DFT results

- (010) Al2CaBa2Ge2 surface (space group Immm, no. 71): DFT (PBE) specific surface energy 0.2 J/m2
- BaTeO3 (space group P21/m, no. 11): r²SCAN+rVV10 net magnetization 0.0 μB per atom
- GaAsO4 (space group Cmmm): r2SCAN meta-GGA cell volume per atom 10 Å³/atom [lab value: GaAsO4 (P3121): volume 13.63 Å³/atom (293 K, diffraction)]
- (11-22) Ir3Lu5 surface (space group P63/mcm, no. 193): r2SCAN meta-GGA WF 3.4 eV